| compound | symmetry | case | observed | functional | remark | ionization potential [eV] |
|---|---|---|---|---|---|---|
| orthorhombic Pb3SnO4 | Pmm2 | 2D sheet, N = 2 layers | - | DFT (r2SCAN) | doubtful | 4.96 |
| low cristobalite (silicon dioxide) | - | (100) face, slab thickness = 5.0 Å | SiO2 (amorphous): ionisation energy = 9.4 eV | revTPSS | - | 8.59 |
| ordered GaSe0.5S0.5 | - | neutral Se vacancy in a sheet, supercell of 32 atoms | - | hybrid DFT (HSE06) | doubtful | 6.08 |
| monoclinic ordered Sn0.25Ge0.75Te(010) | Cm | slab thickness = 8.4 Å | - | DFT-PBEsol | - | 4.54 |
| tetragonal ordered Zr0.5Hf0.5O2(100) | I-4m2 | slab thickness = 4.0 Å | - | DFT-PBEsol | - | 7.40 |
| rhombohedral MgSnSb2(11-20) | R3m | slab thickness = 9.3 Å | - | DFT-PBEsol | - | 4.81 |
| beta-lead monoxide | Pbcm | 2D sheet, N = 2 layers | - | HSE06@PBE | - | 5.61 |
| hexagonal boron nitride | P-6m2 | 2D sheet, N = 2 layers | - | DFT (LDA) | doubtful | 6.22 |
| ordered As2S1.5Se1.5 | - | neutral S vacancy (site 2 of 3) in a sheet, supercell of 30 atoms | - | hybrid DFT (HSE06) | doubtful | 5.52 |
| rhombohedral ordered GaTe0.5Se0.5 | R3m | 2D sheet, 1 layer thick | - | SCAN | doubtful | 5.24 |
| monoclinic Hf2ZrSe6 | C2/m | 2D sheet, 1 layer thick | - | PBE+D3(BJ) | - | 5.48 |
| ordered Hf0.5Zr0.5SSe | - | 2D sheet | - | DFT-PBEsol | - | 5.87 |
| orthorhombic ordered Ga0.4Al0.6As0.2Sb0.8(100) | Imm2 | slab thickness = 4.3 Å | - | DFT (LDA) | - | 5.06 |
| orthorhombic LuScAlN3(010) | Imm2 | slab thickness = 4.5 Å | - | DFT-PBE | - | 3.33 |
| rutile TiO2 | P42/mnm | (100) surface, 4.6 Å film | TiO2 (P42/mnm): ionisation energy = 7.36 eV (single crystal, (001) face, photoelectron spectroscopy) | hybrid DFT (HSE06) | - | 9.08 |
| rhombohedral GeSb2Se4 | R3m | 2D sheet, 1 layer thick | - | rev-vdW-DF2 | doubtful | 5.83 |
| indium(III) nitride(10-10) | - | slab thickness = 12.3 Å | - | DFT-PBEsol | - | 5.16 |
| rhombohedral GeSb2SeTe3 | R3m | 2D sheet, N = 2 layers | - | r²SCAN+rVV10 | doubtful: the smearing may have much effect on the result | 4.14 |
| rhombohedral ordered Hf0.5Zr0.5NCl | R3m | 2D sheet, N = 2 layers | - | PBE+D3(BJ) | - | 6.58 |
| trigonal ScAl2N3(0001) | P-3m1 | slab thickness = 12.7 Å | - | BLYP | - | 3.64 |
| orthorhombic ordered LiTa0.5Nb0.5O3(010) | Amm2 | slab thickness = 6.6 Å | - | DFT-PBE | - | 7.76 |
| indium(III) antimonide(110) | - | slab thickness = 14.1 Å | ionisation energy = 4.77 eV (single crystal, (110) face, 300 K, p-type, 5e14 cm-3, photoelectric emission) | HSEsol | - | 4.97 |
| Sn3Se4S2 | - | 2D sheet | - | DFT-PBEsol | - | 6.19 |
| orthorhombic Ga2NP(100) | Pmn2_1 | slab thickness = 5.2 Å | - | DFT-PBEsol | - | 5.63 |
| hexagonal-diamond germanium(10-11) | P6_3/mmc | 10.7 Å slab, dangling bonds saturated with H | - | WC | - | 4.29 |
| 2H-cadmium(II) iodide | P-3m1 | 2D sheet, N = 4 layers | - | PBE+D3(BJ) | - | 6.23 |
| MgV2O6 | C2/m | (010) surface, 5.2 Å film | - | DFT-PBEsol | - | 7.66 |
| ordered GaP0.5As0.5 | - | (100) surface slab, approximately 8 Å in thickness, {11-20}-oriented in the parent hexagonal frame, antimony in place of the outermost arsenic | - | DFT-PBE | - | 5.15 |
| zinc-blende GaN | F-43m | (110) surface, 6.4 Å film | GaN (P63mc): ionisation energy = 7.5 eV (p-type; sum of electron affinity and band gap) | DFT-PBE | - | 5.77 |
| cubic silver(I) iodide(110) | Fm-3m | slab thickness = 8.5 Å | - | DFT (LDA) | - | 5.18 |
| monoclinic PbSnO2 | P2_1/m | 2D sheet, N = 2 layers | - | rev-vdW-DF2 | - | 4.40 |
| Ta2O5 | Cmmm | (010) surface, 19.5 Å film | - | HSE03 | - | 6.47 |